Calculated properties

* SnSi2Ge3 (I-4m2): GFN1-xTB (tight binding) mean atomic volume 25 Å3/atom
* Ga2ZnCu2Se5 (Cm, no. 8): r2SCANh mean atomic volume 22 Å3/atom
* La2Ni2Ga (Immm): PBEsol+U mean atomic volume 20 Å3/atom
* NiNb5 (P4/mmm, no. 123): DFT (r2SCAN) mean atomic volume 17 Å3/atom [measured: NiNb5 (Fd-3m): volume 16.44 Å³/atom (diffraction)]
* AlCd2NaS4 (I-42m, no. 121): DFT (r2SCAN) mean atomic volume 24 Å3/atom
* Cd3Hg2Te5 (R3m): PBEsol+D3 mean atomic volume 34 Å3/atom
* Zr2HfN (C2, no. 5), uniaxial strain ∥ [100]: -0.5%: DFT (r2SCAN) mean atomic volume 18 Å3/atom
* Al2InP2As (Imm2, no. 44): DFT (r2SCAN) mean atomic volume 23 Å3/atom